Formula & Space group & Method & Remark & Result & experimental value \\
\hline
Al3CuAs2Te2 & #115 & DFT-HSE06 & - & theoretical minimum direct band gap 1.58 eV; theoretical energy gap including spin-orbit interaction 1.42 eV & - \\
Fe5O4S & P63/mmc & DFT-HSE06 & - & theoretical minimum direct band gap 1.98 eV & - \\
CuNb2HSe2S2 & Pmma & HSE06+D3 & - & theoretical minimum direct band gap 1.50 eV; theoretical energy gap including spin-orbit interaction 0.75 eV; mass density 6.21 g/cm^3; energy relative to the most stable decomposition products 46 meV per atom & - \\
Ge5P6 & #12 & DFT-HSE06 & - & theoretical minimum direct band gap 1.27 eV; mass density 3.25 g/cm^3; energy relative to the most stable decomposition products 26 meV per atom & - \\
monoclinic holmium nickel oxide & - & r2SCAN+U & 4f levels left out & theoretical minimum direct band gap 0.52 eV & - \\
CsGeSe2 & #12 & DFT-HSE06 & - & theoretical minimum direct band gap 2.25 eV; theoretical energy gap including spin-orbit interaction 2.07 eV & - \\
wolframite-type MgWO4 & P2/c & r2SCANh & - & theoretical minimum direct band gap 4.77 eV; theoretical energy gap including spin-orbit interaction 4.69 eV; mass density 6.95 g/cm^3; energy relative to the most stable decomposition products -101 meV per atom & band gap 4.95 eV (77 K, excitation threshold of thermally stimulated luminescence), band gap 4.06 eV (wolframite, monoclinic), density 6.8 g/cm³ (monoclinic) \\
Se2S & #5 & DFT-HSE06 & - & theoretical minimum direct band gap 2.25 eV & - \\
Rb4Zn6Ga4SiBi12 & #217 & DFT-r2SCAN & - & theoretical minimum direct band gap 0.25 eV & - \\
CrHg3O6 & #152 & DFT-HSE06 & - & theoretical minimum direct band gap 2.32 eV; theoretical energy gap including spin-orbit interaction 2.25 eV & - \\
SnTi3O8 & #71 & B3LYP & - & theoretical minimum direct band gap 3.62 eV; theoretical energy gap including spin-orbit interaction 3.62 eV; mass density 4.91 g/cm^3; energy relative to the most stable decomposition products 61 meV per atom & - \\
Mo3W3Rb2Te3Se3 & #174 & r2SCAN+rVV10 & - & theoretical minimum direct band gap 0.43 eV & - \\
phosphoryl trifluoride (POF3) & #160 & HSE06+D3 & - & theoretical minimum direct band gap 8.29 eV; mass density 2.08 g/cm^3; energy relative to the most stable decomposition products 22 meV per atom & POF3 (phase not stated): density 1.7 g/cm³ (at the melting point) \\
BeGa2S4 & I-4 & DFT-HSE06 & - & theoretical minimum direct band gap 3.90 eV & - \\
Sn3Ag3Cu3GeSi6P12 & #160 & DFT-HSE06 & - & theoretical minimum direct band gap 0.63 eV; mass density 4.64 g/cm^3 & - \\
Fe9O10 & #2 & r2SCAN+U & - & theoretical minimum direct band gap 1.30 eV & - \\
PdLi2C2 & #164 & DFT-HSE06 & - & theoretical minimum direct band gap 0.99 eV; mass density 3.62 g/cm^3; energy relative to the most stable decomposition products 125 meV per atom & - \\
Te2Se & #160 & HSE06+D3 & - & theoretical minimum direct band gap 0.93 eV; theoretical energy gap including spin-orbit interaction 0.37 eV; mass density 6.48 g/cm^3; energy relative to the most stable decomposition products 93 meV per atom & - \\
NF3 & Fd-3 & r2SCAN+rVV10 & - & theoretical minimum direct band gap 7.67 eV & - \\
Li2HfC3N6 & #167 & r2SCANh & - & theoretical minimum direct band gap 3.79 eV; theoretical energy gap including spin-orbit interaction 3.76 eV; mass density 3.79 g/cm^3; energy relative to the most stable decomposition products -16 meV per atom & - \\
VCuLi2S4 & #111 & DFT-HSE06 & - & theoretical minimum direct band gap 2.68 eV; mass density 2.22 g/cm^3; energy relative to the most stable decomposition products 31 meV per atom & - \\
Ni2Gd2O7 & #227 & DFT-HSE06 & - & theoretical minimum direct band gap 1.68 eV; theoretical energy gap including spin-orbit interaction 1.64 eV & - \\
hexagonal gadolinium(III) oxide & #164 & DFT-HSE06 & - & theoretical minimum direct band gap 5.85 eV; theoretical energy gap including spin-orbit interaction 5.56 eV & Gd2O3 (C2/m): optical gap 5.1 eV (roughly, at an unstated temperature, by electron energy-loss spectroscopy, on a thinned polycrystal); Gd2O3 (Ia-3): band gap 5.3 eV (approximate) \\
Cs2GeTe3 & C2/m & r2SCAN+rVV10 & - & theoretical minimum direct band gap 1.05 eV & - \\